Computed values

Ti3VFe4 [P4/mmm], (110) surface, 10.2 Å film; GGA-PBEsol; ⟨dNN⟩: 2.413 Å; slab thickness d between the centres of the outermost atoms: 8.406 Å; shortest interatomic distance d_min: 2.252 Å
cubic STO [Pm-3m, no. 221], Ce-on-Ti substitution (Ce_{Ti}), site fraction 1/8; HSE; calculated widest band gap in the vicinity of the Fermi level: 3.390 eV; calculated occupied-unoccupied gap: 3.390 eV; vs lab value: SrTiO3 (Pm-3m): band gap 3.26 eV (an indirect gap, at a low temperature, by optical absorption, on a single crystal)
MgAl2GeN4(100) [I-42m, no. 121], thickness t = 4.5 Å; GGA-PBEsol; calculated E_gap: 0.00 eV
Au2Ag3Zn6(100) [C2/m, no. 12], thickness t = 12.5 Å; WC (remark: doubtful); vacuum work function: 4.32 eV
spinel CdIn2O4 [Fd-3m], Mg substituting for In, 25% Mg; LAK; net spin magnetisation per cell: 1 μB; highest spin magnetic moment among all atomic sites: 0.130 μB
BaAg4Sb2 [P42/mnm, no. 136]; vdW-DF2; near-Fermi-level density of states (DOS, window half-width ≈ 0.4 eV): 0.260 states/eV per atom
InAu2Sb [P4/mmm], (110) surface, 8.4 Å film; HSE (remark: doubtful); near-Fermi-level density of states (DOS, window half-width ≈ 0.2 eV): 0.299 states/eV per atom
MnCo10Ni [Pmm2, no. 25]; HSE; near-Fermi-level density of states (DOS, window half-width ≈ 0.4 eV): 0.282 states/eV per atom; spin polarization near EF: -12.39 %; highest spin magnetic moment among all atomic sites: 3.917 μB
geikielite (magnesium metatitanate) [R-3, no. 148], (10-11) face, thickness t = 8.3 Å; r²SCAN+D3(BJ); valence band maximum below the vacuum level: 6.43 eV
galena (PbS) [Fm-3m]; GGA-PBEsol; calculated E_gap: 0.19 eV; vs lab value: band gap 0.41 eV (bulk)
Tl2Se5(110) [C2/m, no. 12], thickness t = 12.3 Å; r²SCAN (remark: doubtful: this method may have relaxed the cell to another structure than the given one); valence band maximum below the vacuum level: 4.43 eV
Bi2Sb3GaTe9 [Cm, no. 8]; r²SCAN+D3(BJ); length of lattice vector a: 20.82 Å; b-axis length: 4.254 Å; cell length c: 14.24 Å; calculated density: 6.757 g/cm^3; ⟨dNN⟩: 2.951 Å; β (conventional cell): 128.8 °
ScRh2Si [I4/mmm]; HSE; calculated E_gap: 0.00 eV
MnFe2F8(110) [I-42m, no. 121], thickness t = 10.0 Å; r²SCAN (remark: not the ground state); magnetic moment per atom: 1.36 Bohr magnetons per atom
LaYZnAl [F-43m, no. 216]; r²SCAN; length of lattice vector a: 7.399 Å
Fe4Ni5(010) [Immm, no. 71], thickness t = 4.4 Å; GGA-PBEsol; ⟨dNN⟩: 2.390 Å; shortest interatomic distance d_min: 2.267 Å